{"compound": "chromium disilicide", "space_group": "Fddd", "observed": "CrSi2 (P6222): formation enthalpy = -23.1 kcal/mol (298 K)", "method": "AM05", "ΔH_f [eV/atom]": -0.49}
{"compound": "Ca₃Fe₂PbO₉", "space_group": "P-3m1", "system": "on the lattice of Ba3Fe2PbO9", "method": "HSE12s", "DOS within ~0.4 eV of E_F [states/eV per atom]": 0.073, "spin polarization ratio near the Fermi energy [%]": 96.18, "maximum atom-resolved spin moment [μ_B]": 3.942}
{"compound": "Al3InSe4", "space_group": "Pm-3m", "system": "+0.8% uniaxial strain along [110]", "method": "PET-MAD-S 1.6 (machine-learned potential)", "lowest zone-centre optic mode frequency (negative when imaginary) [cm^-1]": 52.75}
{"compound": "ordered Cs₁.₅K₀.₅AuP", "space_group": "Pm", "system": "on the lattice of Cs3KAg2P2", "method": "r2SCAN meta-GGA", "remark": "doubtful", "static dielectric constant ε_0": 12.4}
{"compound": "NaPd₂", "space_group": "Fd-3m", "method": "HSE06 hybrid DFT", "ν (Hill average)": 0.288, "longitudinal sound velocity v_l (polycrystalline) [km s⁻¹]": 4.351, "aggregate shear-wave velocity V_S [km s⁻¹]": 2.375, "Θ_D (elastic) [K]": 301.1}
{"compound": "Mg₂SiTe₄", "space_group": "I-42m", "method": "PET-MAD-S 1.6 (machine-learned potential)", "lowest zone-centre optic mode frequency (negative when imaginary) [cm^-1]": 44.90, "direction-averaged lattice contribution to the thermal conductivity at room temperature [W m⁻¹ K⁻¹]": 2.609, "κ_ph(300 K) perpendicular to the c axis [W m⁻¹ K⁻¹]": 2.300, "c-axis κ_lat at room temperature [W m⁻¹ K⁻¹]": 3.227, "Tr(κ_L)/3 at room temperature with zero isotopic mass variance [W m⁻¹ K⁻¹]": 2.660}
{"compound": "LiCa₂AgF₆", "space_group": "R3", "method": "r2SCAN+D4", "V/N [Å³ per atom]": 14.0}
{"compound": "Ni₅Al₃", "space_group": "Cmmm", "system": "+3% biaxial strain in the (010) plane", "method": "DFT-LDA", "V/N [Å³ per atom]": 11.1}
{"compound": "Sr₂HfS₄", "space_group": "I4/mmm", "method": "DFT (PBEsol)", "ΔH_f [eV/atom]": -1.88}
{"compound": "CeCuGe", "space_group": "P6₃/mmc", "system": "-0.8% biaxial strain in the (0001) plane", "observed": "unstrained CeCuGe (P63/mmc): a = 4.291, c = 7.889 Å (diffraction)", "method": "DFT (PBEsol)", "a [Å]": 4.166, "lattice parameter c [Å]": 7.818, "density [g/cm^3]": 7.807, "mean NN distance [Å]": 2.637, "shortest Ce–X distance (X in the first shell) [Å]": 3.099, "d_max from Ce to its first coordination shell [Å]": 3.099}
{"compound": "Hf2NiAl3", "space_group": "R-3m", "method": "DFT (PBEsol)", "bulk resistivity × MFP, c direction [10⁻¹⁶ Ω m²]": 10.84}
{"compound": "CaWO4", "space_group": "I41/a", "system": "-0.75% biaxial strain in the (001) plane", "observed": "unstrained CaWO4 (I41/a): static permittivity = 10.7 (powder, microwave permittivity measurement)", "method": "DFT (PBEsol)", "static dielectric constant ε_0": 11.5}
{"compound": "ordered YSc₀.₅In₀.₅N₂", "space_group": "P4mm", "system": "+1% biaxial strain in the (001) plane", "method": "r2SCAN meta-GGA", "V/N [Å³ per atom]": 13.6}
{"compound": "TiCo₄Au", "space_group": "F-43m", "method": "DFT (PBEsol)", "remark": "doubtful", "magnetic moment per atom [μ_B/atom]": 0.76}
{"compound": "PbGe₃", "space_group": "I-42d", "method": "DFT (PBEsol)", "V/N [Å³ per atom]": 26.8}
{"compound": "Ba2CuAgCd2S5", "space_group": "Cm", "system": "+2.25% biaxial strain in the (001) plane, other dimensions held", "method": "DFT (PBEsol)", "E_strain [meV/atom]": 8.840, "avg. in-plane stress (+ = tension) [GPa]": 2.633}
{"compound": "CsBC", "space_group": "P-6m2", "method": "PET-OMAD-S (machine-learned potential)", "elastic modulus C44 [GPa]": 64.32, "ν (Hill average)": 0.174, "longitudinal sound velocity v_l (polycrystalline) [km s⁻¹]": 6.539, "aggregate shear-wave velocity V_S [km s⁻¹]": 4.106, "Θ_D (elastic) [K]": 552.3}
{"compound": "BaY₂S₂Se₂", "space_group": "Cccm", "method": "LAK", "remark": "doubtful: it includes the strain energy of another functional's geometry", "ΔH_f [eV/atom]": -2.12}
{"compound": "BeInAlSe₃S", "space_group": "P1", "method": "DFT (PBEsol)", "m_e* [m₀]": 0.19}
{"compound": "TaVMoRu", "space_group": "P4mm", "system": "+1% biaxial strain in the (100) plane", "method": "r2SCAN meta-GGA", "lowest zone-centre optic mode frequency (negative when imaginary) [cm^-1]": 122.6}
{"compound": "ordered MgS₀.₂₅Se₀.₂₅Te₀.₅", "space_group": "R3m", "method": "r2SCAN+SOC", "remark": "doubtful: it includes the strain energy of another functional's geometry", "ΔH_f [eV/atom]": -1.26}
{"compound": "PbZn₃Se₂Te₂", "space_group": "Cm", "method": "PET-OMAD-S (machine-learned potential)", "V/N [Å³ per atom]": 27.8}
{"compound": "YRu₂AlSi", "space_group": "I4mm", "method": "MS2", "V/N [Å³ per atom]": 17.2}
{"compound": "Al2SiTe", "space_group": "I-42d", "method": "PBEsol+D3(BJ)", "calculated smallest valence-to-conduction band gap at the same k-point [eV]": 0.988}
{"compound": "Ga₂SbS₄", "space_group": "I4/m", "system": "+2.4% biaxial strain in the (001) plane, other dimensions held", "method": "DFT (PBEsol)", "remark": "without LO-TO splitting", "highest phonon wavenumber at q = 0 (without LO–TO splitting) [cm^-1]": 382}
{"compound": "Cu3Au-type Pd₃Sn", "system": "-0.75% biaxial strain in the (111) plane", "method": "PET-OMAD-S (machine-learned potential)", "lowest zone-centre optic mode frequency (negative when imaginary) [cm^-1]": 115.2}
{"compound": "In₂AlN₃", "space_group": "P3m1", "system": "at 5 GPa", "method": "vdW-DF-cx", "calculated smallest valence-to-conduction band gap at the same k-point [eV]": 0.443}
{"compound": "Zr2CuAs4", "space_group": "P-4m2", "system": "+0.75% biaxial strain in the (001) plane", "method": "DFT (PBEsol)", "DOS within ~0.2 eV of E_F [states/eV per atom]": 0.246, "E_strain [meV/atom]": 0.800, "avg. in-plane stress (+ = tension) [GPa]": 1.119}
{"compound": "Al2LaZn3", "space_group": "P6/mmm", "method": "AM05", "DOS within ~0.2 eV of E_F [states/eV per atom]": 0.508}
{"compound": "CaZnAs", "space_group": "C2/m", "method": "r2SCAN+rVV10+SOC", "V/N [Å³ per atom]": 22.4}
{"compound": "Al₂B₃N₅", "space_group": "I-4m2", "system": "+2% biaxial strain in the (100) plane", "method": "DFT-LDA", "calculated smallest valence-to-conduction band gap at the same k-point [eV]": 3.080}
{"compound": "K₄H₂ClBr", "space_group": "P2/m", "system": "at 8 GPa", "method": "SevenNet-0 (machine-learned potential)", "V/N [Å³ per atom]": 21.8}